Simulation summary

HfSi$_2$N$_4$ in R3m, #160, under biaxial strain of -1% in the (11$\bar{2}$0) plane by MACE-MPA-0 (machine-learned potential) => V/N 10.3 Å³/atom
InGaAsSb in R3m, #160, under biaxial strain of -1% in the (0001) plane by PBE => V/N 30.0 Å³/atom
In$_2$GaAlN$_4$ in P1, #1, P1 ordering, 56% unlike pairs by GFN1-xTB (tight binding) => V/N 14.9 Å³/atom
VWO$_5$ in I4mm, #107 by revPBE => V/N 17.1 Å³/atom
Ni$_3$Si in Pm$\bar{3}$m, #221 by WC => V/N 10.5 Å³/atom
WMoO6 in P4mm by PBE => V/N 14.4 Å³/atom
SrPbSn$_2$O$_6$ in Pmm2, #25 by PBE+U => V/N 14.1 Å³/atom
V$_3$W$_4$N$_7$ in P3m1, #156, uniaxially strained by +1.6% along [0001] by PBEsol => V/N 9.5 Å³/atom
In$_4$GaP$_3$As$_2$ in R3m, #160, under biaxial strain of +1.2% in the (0001) plane by GFN1-xTB (tight binding) => V/N 26.3 Å³/atom
CsBiO$_3$ in Pm$\bar{3}$m, #221 by LDA => V/N 16.3 Å³/atom
Si$_3$Ge$_2$Sn in P3m1, #156 by PBE => V/N 23.8 Å³/atom
TaNbC$_2$ in P$\bar{6}$m2, #187 by PBE => V/N 13.2 Å³/atom
Zr3GeO8 in P2/m by rigid-ion Morse (force field) => V/N 11.9 Å³/atom [experiment: Zr3GeO8 (I-42m): volume = 10.91 Å³/atom (diffraction)]
Ga$_7$As$_6$Sb in I$\bar{4}$m2, #119 by PET-OMat-S (machine-learned potential) => V/N 24.7 Å³/atom
MgCdAsCl in P$\bar{6}$m2, #187 by PET-OMAD-S (machine-learned potential) => V/N 25.0 Å³/atom
Au2O3 in Fdd2 by PBEsol => V/N 13.2 Å³/atom [experiment: volume = 12.95 Å³/atom (diffraction)]
tetragonal ZrO$_2$, uniaxially strained by +2% along [110] by PBEsol => V/N 11.2 Å³/atom [experiment: unstrained ZrO2 (P42/nmc): volume = 11.16 Å³/atom (diffraction)]
CuPt-ordered Ga2AsSb in R3m by PET-OMat-S (machine-learned potential) => V/N 26.9 Å³/atom
PbTiCSn in P3m1, #156 by PET-OMat-S (machine-learned potential) => V/N 21.5 Å³/atom
KCrF$_3$ in Pm$\bar{3}$m, #221 by PBEsol => V/N 14.0 Å³/atom [experiment: KCrF3 (I4/mcm): volume = 14.69 Å³/atom (diffraction)]
CsRbO in F-43m, -1.5% biaxial strain in the (001) plane by PBEsol => V/N 26.6 Å³/atom
RuCu$_2$Al in Fm$\bar{3}$m, #225 by PBEsol => V/N 12.6 Å³/atom
Ga$_3$AlS$_6$ in R3, #146 by PBEsol => V/N 17.7 Å³/atom
GeC$_{11}$ in P$\bar{6}$m2, #187 by GFN1-xTB (tight binding) => V/N 10.6 Å³/atom